As measured, GaAgSe2 (I-42d) has a highest zone-centre phonon of 252 cm⁻¹ (by infrared spectroscopy). When chalcopyrite GaAgSe₂ is calculated with r²SCAN (remark: without LO-TO splitting), the highest zone-center phonon frequency is 240 cm-1.

We ran r²SCAN on ScRbTe₂ in R3̄m (remark: without LO-TO splitting) and found that its highest zone-center phonon frequency is 235 cm-1.

When RbLiZnF6 in P312 (+0.75% uniaxial strain along [0001]) is calculated with BEEF-vdW, the volume is 16.8 Å³/atom.

When RuIr2 in Cmcm is calculated with HSE (remark: doubtful: it includes the strain energy of another functional's geometry), the formation energy is 0.01 eV/atom.

When SnInAgTe₂Se₂ in P1 is calculated with HSE, the density is 5.550 g/cm³, the mean distance to the nearest neighbour is 2.647 Å, the lattice constant a is 6.120 Å, the lattice constant b is 6.189 Å, the lattice constant c is 7.254 Å and the mean distance from Te to its 3 nearest neighbours is 2.794 Å.

We ran HSE on Ni₂YCa in P4/mmm (lattice parameters set to CaYPt₂ values) (remark: without LO-TO splitting) and found that its highest zone-center phonon frequency is 191 cm-1.

We ran HSE on ordered CdS₀.₂Se₀.₆Te₀.₂ in R3m (at a pressure of 4 GPa) (remark: without LO-TO splitting) and found that its highest zone-center phonon frequency is 300 cm-1.

When ordered HgS₀.₂₅Se₀.₅Te₀.₂₅ in C2/m is calculated with r²SCAN, the density of states within about 0.2 eV of the Fermi level is 0.393 states/eV per atom.

When ZrSnS3Se in P3m1 is calculated with HISS, the computed band gap is 1.68 eV.

We ran AM05 on Zn₂PdNiRh₂Ca₄ in Cm (remark: doubtful: it includes the strain energy of another functional's geometry) and found that its formation energy is -0.39 eV/atom.

We ran r²SCAN on SnPb₂SrTe₄ in P2/m and found that its computed smallest direct gap is 0.872 eV.

When Pt₃NiCo₂Sc₆ in I4mm is calculated with r²SCAN (remark: doubtful), the transverse speed of sound in a polycrystal is 2.631 km/s and the elastic Debye temperature is 342.0 K.

In experiments on Bi4Se3 (R-3m), the volume is 30.08 Å³/atom (diffraction). When laitakarite (Bi₄Se₃) is calculated with vdW-DF-cx, the volume is 30.8 Å³/atom.

We ran HSE12s on Sn₂GaTi₆ in P6̄2m and found that its volume is 17.9 Å³/atom.

We ran HSE on SnNi in P6₃/mmc (-0.75% uniaxial strain parallel to [0001]) and found that its lowest optical phonon at the zone centre (negative if imaginary) is 136.3 cm⁻¹.

When Sn₂CdBeSb₄ in I4̄2m is calculated with MACE-MPA-0 (machine-learned potential), the formation energy is -0.01 eV/atom.

We ran BEEF-vdW on AlKTe₂ in I4/mcm and found that its formation energy is -0.81 eV/atom.

We ran r²SCAN on V₂NbC in Cmcm and found that its density of states within about 0.2 eV of the Fermi level is 0.451 states/eV per atom.

When Sr₃Ba₃P₃I₂Cl in Cm is calculated with GGA-PBEsol, the mean electronic relative permittivity is 5.956 and the long-wavelength refractive index (mean over directions) is 2.441.

When Sc₄Ba₃O₉ in R3̄ is calculated with HSE, the computed band gap is 5.09 eV.

When Ge₄SF₆ in R3 (at a pressure of 4.5 GPa) is calculated with SevenNet-l3i5+D3(BJ) (machine-learned potential) (remark: doubtful: it relaxed to a cell whose proportions differ from the given one's by over 8%), the lowest optical phonon at the zone centre (negative if imaginary) is 66.87 cm⁻¹.

When BiLiOSe in P4/nmm ((001) in-plane biaxial strain of -0.75%) is calculated with r²SCAN (remark: without LO-TO splitting), the highest zone-center phonon frequency is 481 cm-1.

When ordered W₀.₂₅Mo₀.₇₅Se₂ in P6̄m2 (+1.5% uniaxial strain parallel to [112̄0]) is calculated with r2SCAN+D3(BJ) (remark: without LO-TO splitting), the highest zone-center phonon frequency is 355 cm-1.

When Ba2ScTaO6 in P4/mmm is calculated with GGA-PBEsol, the shear modulus (Hill average) is 100.3 GPa, the Young's modulus (Hill average) is 248.8 GPa, the elastic constant C11 is 281.9 GPa, the elastic constant C12 is 95.46 GPa and the elastic constant C13 is 87.65 GPa.